RbTaB<sub>2</sub>O<sub>6</sub> (Pmn2<sub>1</sub>) / HSE / theoretical E<sub>g</sub> (direct) 5.46 eV / bandgap calculated with spin–orbit coupling (SOC) 5.12 eV
YCuOSe (P4/nmm) / PBE0 / theoretical E<sub>g</sub> (direct) 3.08 eV / bandgap calculated with spin–orbit coupling (SOC) 2.99 eV / mass density 6.24 g cm⁻³ / decomposition energy ΔE<sub>d</sub> (compound minus competing phases) -24 meV per atom [observed: band gap 2.58 eV (tetragonal layered LaCuOS-type, powder, diffuse reflectance), optical gap 2.58 eV (polycrystal, bulk)]
Na<sub>2</sub>Co(CO<sub>3</sub>)<sub>2</sub> (R-3) / HSE / theoretical E<sub>g</sub> (direct) 4.80 eV
La2Ni2O5 (C2/c) / HSE / theoretical E<sub>g</sub> (direct) 3.47 eV / mass density 6.90 g cm⁻³ / decomposition energy ΔE<sub>d</sub> (compound minus competing phases) 86 meV per atom
copper manganese oxide CuMnO<sub>2</sub> (C2/m) / r2SCANh / theoretical E<sub>g</sub> (direct) 2.11 eV / mass density 5.46 g cm⁻³ / decomposition energy ΔE<sub>d</sub> (compound minus competing phases) -31 meV per atom [observed: density 5.3 g/cm³ (crednerite)]
EuY2O4 (Fd-3m) / HSE / theoretical E<sub>g</sub> (direct) 2.27 eV
magnesium aluminum selenide MgAl<sub>2</sub>Se<sub>4</sub> (R-3m) / HSE / theoretical E<sub>g</sub> (direct) 2.09 eV / bandgap calculated with spin–orbit coupling (SOC) 1.94 eV
CaCuSeF (P4/nmm) / HSE / theoretical E<sub>g</sub> (direct) 2.52 eV / bandgap calculated with spin–orbit coupling (SOC) 2.44 eV
Li<sub>3</sub>La<sub>2</sub>(BO<sub>3</sub>)<sub>3</sub> (P2<sub>1</sub>/c) / HSE / theoretical E<sub>g</sub> (direct) 6.70 eV / bandgap calculated with spin–orbit coupling (SOC) 6.70 eV
bismuth zinc vanadium oxide BiZnVO<sub>5</sub> (P2<sub>1</sub>/c) / HSE / theoretical E<sub>g</sub> (direct) 4.38 eV / mass density 5.91 g cm⁻³ / decomposition energy ΔE<sub>d</sub> (compound minus competing phases) 9 meV per atom
LiNiSnO4 (Imma) / r2SCANh / theoretical E<sub>g</sub> (direct) 1.83 eV / mass density 5.43 g cm⁻³ / decomposition energy ΔE<sub>d</sub> (compound minus competing phases) 42 meV per atom
scandium aluminate perovskite (Pnma) / HSE / theoretical E<sub>g</sub> (direct) 6.77 eV / mass density 4.31 g cm⁻³ / decomposition energy ΔE<sub>d</sub> (compound minus competing phases) 26 meV per atom [observed: density 4.28 g/cm³ (perovskite)]
Cu<sub>2</sub>CdSiTe<sub>4</sub> (Pmn2<sub>1</sub>) / HSE / theoretical E<sub>g</sub> (direct) 1.39 eV
strontium magnesium titanium oxide Sr<sub>2</sub>MgTi<sub>3</sub>O<sub>9</sub> (P4/mmm) / HSE / theoretical E<sub>g</sub> (direct) 3.80 eV
aluminum nitride / HSE / theoretical E<sub>g</sub> (direct) 5.62 eV / mass density 3.28 g cm⁻³ / decomposition energy ΔE<sub>d</sub> (compound minus competing phases) -1506 meV per atom [observed: band gap 5.9 eV (wurtzite, 300 K), density 3.26 g/cm³ (hexagonal, theoretical)]
rhombohedral perovskite BiAlO<sub>3</sub> / HSE / theoretical E<sub>g</sub> (direct) 4.14 eV
zinc-blende MgSe (F-43m) / HSE / theoretical E<sub>g</sub> (direct) 3.60 eV / mass density 3.24 g cm⁻³ / decomposition energy ΔE<sub>d</sub> (compound minus competing phases) 6 meV per atom [observed: band gap 4.05 eV (zinc blende, 300 K); MgSe (phase not stated): density 4.21 g/cm³]
BaCa2Ga6O12 (P-6) / HSE / theoretical E<sub>g</sub> (direct) 4.90 eV / bandgap calculated with spin–orbit coupling (SOC) 4.88 eV / mass density 6.07 g cm⁻³ / decomposition energy ΔE<sub>d</sub> (compound minus competing phases) 120 meV per atom
CdIn<sub>2</sub>GeN<sub>4</sub> (I-42m) / r2SCANh / theoretical E<sub>g</sub> (direct) 1.08 eV / bandgap calculated with spin–orbit coupling (SOC) 1.08 eV / mass density 6.89 g cm⁻³
Tl2TiTeO6 (R3) / HSE / theoretical E<sub>g</sub> (direct) 2.08 eV
dmitryivanovite (monocalcium aluminate) / HSE / theoretical E<sub>g</sub> (direct) 6.31 eV
HgS<sub>2</sub>O<sub>7</sub> (P2<sub>1</sub>/c) / HSE / theoretical E<sub>g</sub> (direct) 4.71 eV / bandgap calculated with spin–orbit coupling (SOC) 4.58 eV
thallium hafnium fluoride TlHfF<sub>5</sub> (P2<sub>1</sub>/c) / HSE / theoretical E<sub>g</sub> (direct) 5.98 eV
magnesium metaborate (Pbcn) / HSE / theoretical E<sub>g</sub> (direct) 7.34 eV